DFT results

HfZrVN3 (space group P3m1, trigonal) / PBEsol (remark: doubtful) / DOS near EF (about ±0.2 eV) 0.499 states/eV per atom
AuGa3 (space group Fm-3m, cubic) / r2SCAN+SOC (remark: doubtful: it includes the strain energy of another functional's geometry) / formation energy 0.1 eV/atom
Ga8PAs6Sb (space group Pmm2, orthorhombic), +2% biaxial strain parallel to (001) / PET-OMAD-S (machine-learned potential) / cell volume per atom 23 Å³ per atom
B20 ruthenium monosilicide / HSE06 (remark: doubtful: the step to a band edge, which was taken from another method's bands, may not hold here) / calculated energy gap 0.6 eV; vs experiment: band gap = 0.26 eV (electrical transport)